Simulation summary

Q: What does hybrid DFT (HSE06) give for In2CuSn (space group Fm-3m) (under an applied pressure of 4 GPa) (remark: doubtful)?
A: The Fermi-surface average of v_F is 9.464 10⁵ m/s.

Experiment gives unstrained Co2FeSi (L2_1 full Heusler, Fm-3m) an ordered moment of 2.6 μB (for Fe, 300 K, XMCD at L2).
Q: What does DFT-PBEsol give for Co2FeSi (space group Fm-3m) ([001]–[110] shear strain: +5.4%)?
A: The Fermi-surface average of v_F is 2.102 10⁵ m/s, the degree of spin polarisation around E_F is -69.39 %, the maximum site-projected spin moment is 2.664 μB, the elastic strain energy is 14.31 meV atom⁻¹ and the stress in shear is 7.814 GPa.

Q: What does HISS give for Ti3Sn (space group Pm-3m) ([110]–[001] shear strain: +3.38%) (remark: doubtful)?
A: The Fermi-surface average of v_F is 2.775 10⁵ m/s.

Task: estimate the r²SCAN+D3(BJ) result for AsSe (space group P63/mmc) (at 4.5 GPa).
Answer: Fermi-surface average of v_F 6.161 10⁵ m/s and relative enthalpy ΔH vs. the Cmc21 polymorph 324.0 meV atom⁻¹

Q: What does TASK give for InBi (space group P4/mmm) (under an applied pressure of 4 GPa) (remark: doubtful)?
A: The Fermi-surface average of v_F is 9.983 10⁵ m/s.

Q: What does DFT-PBEsol give for Ni2CoGe (space group F-43m)?
A: The Fermi-surface average of v_F is 1.894 10⁵ m/s.

Q: What does MS-B86bl give for B2 PbSe (under an applied pressure of 2 GPa)?
A: The Fermi-surface average of v_F is 5.094 10⁵ m/s.

Q: What does hybrid DFT (HSE06) give for AuBi (space group P63/mmc) (remark: doubtful)?
A: The Fermi-surface average of v_F is 9.563 10⁵ m/s.

Q: What does MVS give for RuPtAgAl (space group F-43m)?
A: The Fermi-surface average of v_F is 3.097 10⁵ m/s, the degree of spin polarisation around E_F is -50.70 % and the maximum site-projected spin moment is 0.797 μB.

Q: What does hybrid DFT (HSE06) give for YBi (space group Pm-3m) (remark: doubtful)?
A: The Fermi-surface average of v_F is 4.423 10⁵ m/s.

Q: What does DFT (LDA) give for IrCo3 (space group Pm-3m) (in the unit cell of IrPd3)?
A: The Fermi-surface average of v_F is 2.487 10⁵ m/s, the degree of spin polarisation around E_F is -57.62 % and the maximum site-projected spin moment is 1.838 μB.

Task: estimate the hybrid DFT (HSE06) result for Nb3Al (space group P4/mmm) (remark: doubtful).
Answer: Fermi-surface average of v_F 4.308 10⁵ m/s

Q: What does DFT-PBEsol give for VPt3 (space group Pm-3m) (remark: doubtful)?
A: The Fermi-surface average of v_F is 2.498 10⁵ m/s.

Task: estimate the AM05 result for CoNiAl2 (space group Fm-3m) (remark: doubtful).
Answer: Fermi-surface average of v_F 3.643 10⁵ m/s

Q: What does MN12-SX give for AgCu (space group P4/mmm) ([100] axis strained uniaxially by +1%) (remark: doubtful)?
A: The Fermi-surface average of v_F is 15.06 10⁵ m/s.

Task: estimate the DFT (LDA) result for TaMnAl2 (space group P4/mmm) (in the unit cell of VMnAl2) (remark: doubtful).
Answer: Fermi-surface average of v_F 3.508 10⁵ m/s

Q: What does AM05 give for Au2SnSb (space group P-6m2) (remark: doubtful)?
A: The Fermi-surface average of v_F is 8.224 10⁵ m/s.

Task: estimate the DFT (LDA) result for NaGaTe2 (space group R-3m) (on the lattice of NaScTe2).
Answer: Fermi-surface average of v_F 3.843 10⁵ m/s

Q: What does rMS-RPBEl give for NbPdAg (space group I4mm)?
A: The Fermi-surface average of v_F is 1.875 10⁵ m/s.

Task: estimate the DFT-PBEsol result for CaNiO2 (space group P4/mmm) (under an applied pressure of 4 GPa) (remark: doubtful).
Answer: Fermi-surface average of v_F 2.479 10⁵ m/s, degree of spin polarisation around E_F -48.86 % and maximum site-projected spin moment 0.334 μB

As measured, Co2MnGa (Fm-3m) has an ordered moment of 3 μB (L21, for Mn).
Q: What does DFT (r2SCAN) give for Heusler Co2MnGa?
A: The Fermi-surface average of v_F is 2.327 10⁵ m/s, the arithmetic mean of the Voigt and Reuss shear moduli is 100.7 GPa, the polycrystalline Young's modulus (Hill) is 255.7 GPa, the maximum site-projected spin moment is 3.039 μB, the relative energy E_rel vs. the P4/mmm (form 1) polymorph is -53.90 meV atom⁻¹ and the ν (Hill average) is 0.269.

Task: estimate the optB86b-vdW result for L12 Cu3Ag (space group Pm-3m) (remark: doubtful).
Answer: Fermi-surface average of v_F 8.589 10⁵ m/s

Task: estimate the DFT (LDA) result for BaSrRhSi (space group R3m) (remark: doubtful).
Answer: Fermi-surface average of v_F 2.756 10⁵ m/s

Q: What does LAK give for Cu2AuSn (space group P4/mmm) (remark: doubtful)?
A: The Fermi-surface average of v_F is 11.37 10⁵ m/s.

Q: What does rMS-RPBEl give for L12 TiPt3 ([001] axis strained uniaxially by -0.5%)?
A: The Fermi-surface average of v_F is 2.875 10⁵ m/s, the elastic strain energy is 0.257 meV atom⁻¹ and the uniaxial stress (tension positive) is -1.179 GPa.

Q: What does r²SCAN+rVV10 give for AsS (space group Fm-3m)?
A: The Fermi-surface average of v_F is 12.27 10⁵ m/s.

Task: estimate the r²SCAN+rVV10 result for TiIr (space group Pm-3m) (at 8 GPa) (remark: doubtful).
Answer: Fermi-surface average of v_F 3.006 10⁵ m/s

Q: What does DFT-PBEsol give for HfWCSi (space group R3m) (under an applied pressure of 20 GPa)?
A: The Fermi-surface average of v_F is 4.014 10⁵ m/s.

Task: estimate the MS-B86bl result for NbRu (space group P4/nmm) (remark: doubtful).
Answer: Fermi-surface average of v_F 2.924 10⁵ m/s

Task: estimate the M06-SX result for Ba2IrAu (space group R3m).
Answer: Fermi-surface average of v_F 4.450 10⁵ m/s

Q: What does DFT (r2SCAN) give for PtCu3 (space group Pm-3m) (-1.5% uniaxial strain along [110]) (remark: doubtful)?
A: The Fermi-surface average of v_F is 5.559 10⁵ m/s.

Q: What does r²SCAN+rVV10 give for AgSnBi (space group I4mm) (remark: doubtful)?
A: The Fermi-surface average of v_F is 8.626 10⁵ m/s.